Calculated properties

## hexagonal TaMo2AlB8 [P6/mmm]
r²SCAN results
resistivity from phonons at 300 K (in the basal plane): 23.30 μΩ cm
resistivity from phonons at 300 K (along c): 60.85 μΩ cm
electron-phonon coupling constant λ: 0.714
electrons' mean free path at 300 K: 4.438 nm

## tetragonal Ag3Al5 [P4mm]
r²SCAN results
resistivity from phonons at 300 K (in the basal plane): 5.118 μΩ cm
resistivity from phonons at 300 K (along c): 12.92 μΩ cm
electron-phonon coupling constant λ: 0.313
electrons' mean free path at 300 K: 17.95 nm

## rhombohedral Hf2NbCN [R3m]
r²SCAN results
resistivity from phonons at 300 K (in the basal plane): 46.12 μΩ cm
resistivity from phonons at 300 K (along c): 29.52 μΩ cm
electron-phonon coupling constant λ: 0.298
electrons' mean free path at 300 K: 7.752 nm

## trigonal Lu2ZrN3 [P-3m1]
r²SCAN results
resistivity from phonons at 300 K (in the basal plane): 17.35 μΩ cm
resistivity from phonons at 300 K (along c): 37.51 μΩ cm
electron-phonon coupling constant λ: 0.405
electrons' mean free path at 300 K: 8.915 nm

## tetragonal Hf2Zr3In [P4/mmm]
r²SCAN results
resistivity from phonons at 300 K (in the basal plane): 50.94 μΩ cm
resistivity from phonons at 300 K (along c): 79.18 μΩ cm
electron-phonon coupling constant λ: 0.858
electrons' mean free path at 300 K: 2.499 nm

## rhombohedral LaPt2Ga [R-3m]
r²SCAN results
resistivity from phonons at 300 K (in the basal plane): 17.19 μΩ cm
resistivity from phonons at 300 K (along c): 40.16 μΩ cm
electron-phonon coupling constant λ: 0.574
electrons' mean free path at 300 K: 6.057 nm

## rhombohedral cesium [R-3m]
GGA-PBEsol results
resistivity from phonons at 300 K (in the basal plane): 24.40 μΩ cm
resistivity from phonons at 300 K (along c): 23.56 μΩ cm
electron-phonon coupling constant λ: 0.169
electrons' mean free path at 300 K: 12.88 nm
measured: Cs (bcc, Im-3m): resistivity 20 μΩ cm (273 K)

## Ti4CuGa [I422]
r²SCAN results
remark: doubtful
resistivity from phonons at 300 K (in the basal plane): 195.3 μΩ cm
resistivity from phonons at 300 K (along c): 75.41 μΩ cm
electron-phonon coupling constant λ: 0.968
electrons' mean free path at 300 K: 1.282 nm

## hexagonal AlAu [P-6m2], (3+3) SL
GGA-PBEsol results
resistivity from phonons at 300 K (in the basal plane): 9.495 μΩ cm
resistivity from phonons at 300 K (along c): 11.45 μΩ cm
electron-phonon coupling constant λ: 0.479
electrons' mean free path at 300 K: 11.05 nm
measured: AlAu (phase not stated): resistivity 12.4 μΩ cm

## tetragonal TaPt2Cu [I4/mmm]
r²SCAN results
resistivity from phonons at 300 K (in the basal plane): 32.18 μΩ cm
resistivity from phonons at 300 K (along c): 24.25 μΩ cm
electron-phonon coupling constant λ: 0.200
electrons' mean free path at 300 K: 14.15 nm

## AlB2-type ZrB2 [P6/mmm]
r²SCAN results
remark: doubtful: two programs disagree under PBEsol
resistivity from phonons at 300 K (in the basal plane): 4.862 μΩ cm
resistivity from phonons at 300 K (along c): 5.917 μΩ cm
electron-phonon coupling constant λ: 0.126
measured: resistivity 9.2 μΩ cm (hexagonal), resistivity 10 μΩ cm (AlB2-type hexagonal, ceramic, 300 K, four-probe ac resistivity)

## RhPt2Zn [P4/mmm]
r²SCAN results
resistivity from phonons at 300 K (in the basal plane): 9.045 μΩ cm
resistivity from phonons at 300 K (along c): 11.02 μΩ cm
electron-phonon coupling constant λ: 0.331
electrons' mean free path at 300 K: 8.671 nm

## tetragonal Pt2CuAu [I4/mmm]
r²SCAN results
resistivity from phonons at 300 K (in the basal plane): 10.37 μΩ cm
resistivity from phonons at 300 K (along c): 9.378 μΩ cm
electron-phonon coupling constant λ: 0.358
electrons' mean free path at 300 K: 11.18 nm

## tetragonal ZrGaSe [P4/nmm]
r²SCAN results
resistivity from phonons at 300 K (in the basal plane): 22.75 μΩ cm
resistivity from phonons at 300 K (along c): 271.8 μΩ cm
electron-phonon coupling constant λ: 0.589
electrons' mean free path at 300 K: 5.634 nm

## tetragonal AgCuAl2 [I4/mmm], lattice fixed to that of AgCuZn2
r²SCAN results
resistivity from phonons at 300 K (in the basal plane): 9.031 μΩ cm
resistivity from phonons at 300 K (along c): 8.243 μΩ cm
electron-phonon coupling constant λ: 0.436
electrons' mean free path at 300 K: 10.81 nm

## hexagonal Mg2Al [P63/mmc]
r²SCAN results
resistivity from phonons at 300 K (in the basal plane): 8.056 μΩ cm
resistivity from phonons at 300 K (along c): 5.707 μΩ cm
electron-phonon coupling constant λ: 0.479
electrons' mean free path at 300 K: 12.84 nm